Computed values

r²SCAN gives Si-III a V/N of 18.3 Å³/atom. In experiments on it, the volume is 18.26 Å³/atom (diffraction). r²SCAN gives Cu2WTe4 in I-42m a V/N of 29.3 Å³/atom. r²SCAN+U gives Pt$_{3}$ZnO$_{7}$ in No. 62 a V/N of 11.8 Å³/atom. r²SCAN predicts that Mn$_{2}$NbP$_{12}$ in No. 15 has a V/N of 14.9 Å³/atom. r²SCAN gives ZnSc$_{2}$B$_{6}$ in No. 191 a V/N of 9.7 Å³/atom. r²SCAN+rVV10 gives Tm$_{2}$Te$_{3}$ in No. 70 a V/N of 33.0 Å³/atom. r²SCAN predicts that PdNb$_{2}$Li in No. 129 has a V/N of 16.6 Å³/atom. r²SCAN gives fluorite-type SnO$_{2}$ a V/N of 10.8 Å³/atom. In experiments on SnO2 (P42/mnm), the volume is 11.92 Å³/atom (diffraction). HSE predicts that Au$_{3}$GdO$_{6}$ in No. 59 has a V/N of 14.5 Å³/atom. vdW-DF3-opt2 predicts that KTa2RuTe3 in P21/m has a V/N of 26.4 Å³/atom. HSE predicts that TiScSbO$_{6}$ in No. 102 has a V/N of 11.2 Å³/atom. r²SCAN gives Sn$_{5}$Te$_{6}$ in No. 166 a V/N of 32.7 Å³/atom. r²SCAN gives Bi$_{12}$SnGa$_{4}$Zn$_{6}$Cs$_{4}$ in No. 217 a V/N of 31.9 Å³/atom. r²SCAN predicts that Cd3Te2S in Cc has a V/N of 31.6 Å³/atom. r²SCAN gives ScSbO$_{4}$ in No. 30 a V/N of 11.6 Å³/atom. r²SCAN gives TiB$_{2}$O$_{5}$ in No. 14 a V/N of 7.9 Å³/atom. HSE gives CdBe5Se6 in Cm a V/N of 18.7 Å³/atom. r²SCAN+U gives Ba2MnTiO6 in Fm-3m a V/N of 12.3 Å³/atom. r²SCAN+rVV10 gives TiOBrF in Cmcm a V/N of 18.0 Å³/atom. r²SCAN predicts that NbTiScB$_{6}$ in No. 183 has a V/N of 9.2 Å³/atom. rev-vdW-DF2 gives Pt$_{2}$Li in No. 166 a V/N of 14.4 Å³/atom. In experiments on Pt2Li (Fd-3m), the volume is 18.29 Å³/atom (diffraction). HSE predicts that CsInSi7Te12 in P1 has a V/N of 47.7 Å³/atom. r²SCAN+rVV10 predicts that Cu$_{3}$Ba$_{3}$Ge$_{20}$ in No. 223 has a V/N of 22.6 Å³/atom. r²SCAN gives W$_{3}$TiP$_{4}$ in No. 187 a V/N of 14.6 Å³/atom.